r2SCAN+D3 run on orthorhombic lanthanum scandate [Pnma] finished: lattice parameter along the a axis = 5.775 angstrom, b lattice parameter = 8.070 angstrom, cell parameter along the c axis = 5.664 angstrom [experiment: a = 5.791, b = 8.095, c = 5.68 Å (diffraction, on the paper's own axes)]
vdW-DF-cx run on YFe3 intermetallic [R-3m] finished: ΔHf = -0.07 eV atom⁻¹
rVV10 run on L12 FeNi3 [Pm-3m] finished: lattice parameter along the a axis = 3.560 angstrom [experiment: a = 3.552 Å (ordered Cu3Au type)]
MS2 run on CaFe2O4-type strontium indate finished: ΔHf = -2.00 eV atom⁻¹
optB88-vdW run on thallium bismuth sulfide [R-3m] finished: lattice parameter along the a axis = 4.147 angstrom, cell parameter along the c axis = 22.161 angstrom [experiment: a = 4.1, c = 21.9 Å (x-ray diffraction)]
r2SCAN0 run on alpha-quartz-type GaAsO4 [P3121] finished: K0 = 37 GPa
DD-r2SCANH with spin-orbit coupling run on Li2In2GeS6 [Cc], on the r2SCAN structure finished: theoretical band gap = 3.79 eV [experiment: band gap 3.45 eV]
r2SCAN+D3 run on rock-salt BaS [Fm-3m] finished: single-crystal elastic constant C33 = 104 GPa, single-crystal elastic constant C44 = 18.8 GPa, single-crystal elastic constant C66 = 18.8 GPa